Computed values

Crystal; Symmetry; Case; observed; Theory; Remark; Result
beta-Si3N4; P63/m; started as P63; formation enthalpy -828 kJ/mol (powder, 298.15 K, fluorine combustion calorimetry); r2SCAN meta-GGA; -; energy of formation -1.3 eV per atom
zinc-blende BeS; -; -; -; PBEsol on HSE06 bands + SOC; -; "electron mobility at 300 K (mean over directions) 574.2 cm²/(V s); electron mobility at 300 K (along the stress) 574.2 cm²/(V s); electron mobility at 300 K (across the stress, on average) 574.2 cm²/(V s); hole mobility at 300 K (mean over directions) 155.1 cm²/(V s); hole mobility at 300 K (along the stress) 155.1 cm²/(V s); hole mobility at 300 K (across the stress, on average) 155.1 cm²/(V s)"
CdAs2O6; P-31m; +2.25% uniaxial strain along [0001], other dimensions held; -; GGA-PBEsol; -; "mean distance to the nearest neighbour 1.908 Å; shortest distance from As to its first shell of neighbours 1.854 Å; longest distance from As to its first shell of neighbours 1.854 Å"
kotulskite (PdTe); P63/mmc; at 3 GPa; -; GGA-PBEsol; without LO-TO splitting; top optical phonon 197 cm⁻¹